Simulation summary

GGA-PBEsol gives Ba2VNbO6 (P4/mmm) a lattice constant a of 4.018 Å, a lattice constant c of 8.028 Å, a density of 6.592 g/cm³, a mean distance to the nearest neighbour of 2.154 Å, a shortest distance from V to its first shell of neighbours of 2.009 Å and a longest distance from V to its first shell of neighbours of 2.023 Å.
MACE-MPA-0+D3(BJ) (machine-learned potential) gives monoclinic SnCdCu2O4 (C2/m, monoclinic) (+1% biaxial strain in the (001) plane) a volume of 14.5 Å³/atom.
GGA-PBEsol gives cubic Y2O3 (Ia-3, cubic) a lattice constant a of 10.54 Å, a density of 5.119 g/cm³, a mean distance to the nearest neighbour of 2.241 Å and a shortest distance from Y to another atom of 2.238 Å. When it is measured, a = 10.62 Å (D5_3 (bixbyite type), diffraction) and the density is 5.03 g/cm³ (bcc).
WC gives rutile HfO2 (at 12 GPa) a volume of 11.8 Å³/atom. Measurements on HfO2 (P21/c) at ambient pressure find a volume of 11.53 Å³/atom (diffraction).
SevenNet-l3i5 (machine-learned potential) gives tetragonal ZrHf3S8 (P-4m2, tetragonal) a volume of 20.8 Å³/atom.
GGA-PBE predicts that monoclinic AlMo2WN4 (Cm, monoclinic) (+1.5% biaxial strain in the (001) plane) has a volume of 12.8 Å³/atom.
r²SCAN gives monoclinic Hg3MgGe2Se8 (C2, monoclinic) (+0.8% biaxial strain in the (001) plane) a mean electron effective mass of 0.11 m_e.
PBE+U predicts that orthorhombic MnEuSi (Pnma, orthorhombic) has a volume of 22.9 Å³/atom.
GGA-PBEsol predicts that monoclinic Co2GeSi (P2_1, monoclinic) (+2.4% uniaxial strain along [001]) has an energy relative to the unstrained cell of 4.518 meV/atom and a uniaxial stress, positive in tension of 5.162 GPa.
PET-MAD-S 1.6 (machine-learned potential) gives hexagonal NbTaP2 (P-6m2, hexagonal) an elastic constant C44 of 168.5 GPa.
DFT-LDA predicts that hexagonal In6GeS (P-6m2, hexagonal) (at 1.5 GPa) has a volume of 27.7 Å³/atom.
MACE-MPA-0 (machine-learned potential) predicts that tetragonal Al2Ir (P4/mmm, tetragonal) has a lowest optical phonon at the zone centre (negative if imaginary) of 161.7 cm⁻¹.
SevenNet-l3i5 (machine-learned potential) predicts that rhombohedral Cd5S4Se (R3m, rhombohedral) (-0.8% biaxial strain in the (10-10) plane) has a volume of 26.7 Å³/atom.
GGA-PBEsol predicts that a sheet of InGa5Te6 (+2.4% biaxial strain in its plane) has a mean electron effective mass of 0.22 m_e.
GGA-PBEsol gives rhombohedral AlGa2InO6 (R3, rhombohedral) (-1.5% biaxial strain in the (0001) plane) a lattice constant a of 5.003 Å, a lattice constant c of 13.80 Å, a density of 6.284 g/cm³, a mean distance to the nearest neighbour of 1.921 Å, a shortest distance from O to its first shell of neighbours of 1.898 Å and a longest distance from O to its first shell of neighbours of 2.252 Å.
GGA-PBE predicts that alpha-MoNa2O4 (-0.75% biaxial strain in the (111) plane) has an energy relative to the unstrained cell of 0.572 meV/atom and a mean in-plane stress, positive in tension of -0.705 GPa.
HSE06@PBE predicts that trigonal Zn7MgS8 (P3m1, trigonal) (+3% biaxial strain in the (0001) plane) has a computed band gap of 3.02 eV.
MACE-MPA-0 (machine-learned potential) predicts that rhombohedral AlSc4N5 (R-3m, rhombohedral) (remark: without LO-TO splitting) has a highest zone-center phonon frequency of 670 cm-1.
DFT-LDA gives WCrSi4 (Cmmm) (+0.8% biaxial strain in the (001) plane) a density of states within about 0.2 eV of the Fermi level of 0.118 states/eV per atom and a mean in-plane stress, positive in tension of 4.372 GPa.
PBEsol+D3 predicts that orthorhombic Na2SiO3 (Cmc2_1, orthorhombic) (+2.4% biaxial strain in the (010) plane, other dimensions held) has a computed smallest direct gap of 4.118 eV.
MACE-MPA-0 (machine-learned potential) predicts that Ti3C2Ge MAX phase (+1.5% biaxial strain in the (0001) plane, other dimensions held) has an energy relative to the unstrained cell of 8.047 meV/atom and a mean in-plane stress, positive in tension of 6.666 GPa.
GGA-PBEsol gives rhombohedral Zr2Hf3O4N (R3m, rhombohedral) a density of states within about 0.2 eV of the Fermi level of 0.423 states/eV per atom.
SCAN predicts that rhombohedral Ti4C3N (R-3m, rhombohedral) (remark: doubtful: it includes the strain energy of another functional's geometry) has a formation energy of -1.30 eV/atom.
vdW-DF-cx predicts that trigonal Sn2CdSSe2 (P3m1, trigonal) has a volume of 24.8 Å³/atom.
GGA-PBEsol predicts that orthorhombic HfSiO4 (Pmmm, orthorhombic) (at 5 GPa) has a computed smallest direct gap of 1.926 eV.
optB88-vdW predicts that cubic Zn2Ta (Fd-3m, cubic) has a volume of 14.9 Å³/atom.
GGA-PBE gives LiHFePO5 (P-1) (spins alternating (001) planes) a volume of 10.0 Å³/atom. Measurements on LiHFePO5 (P-1) find a volume of 9.72 Å³/atom (diffraction).
GGA-PBE predicts that trigonal CdMnSeTe (P3m1, trigonal) has a density of states within about 0.2 eV of the Fermi level of 0.303 states/eV per atom, a mean Fermi velocity of 3.099 10⁵ m/s, a spin polarisation near the Fermi level of -2.27 % and a largest spin moment on one atom of 4.119 μB.
PET-OMAD-S (machine-learned potential) predicts that Cu4S3Se (P3m1) has a formation energy of -0.19 eV/atom.
SCAN predicts that Fe4AsP (P4mm) has a net magnetic moment of 0.00 μB/atom.
DFT-LDA gives a two-dimensional structure of MoTe2 an electron affinity of 3.91 eV.
GGA-PBEsol predicts that trigonal MoCr2TaCN3 (P3m1, trigonal) has a density of states at the Fermi level of 0.379 states/eV per atom.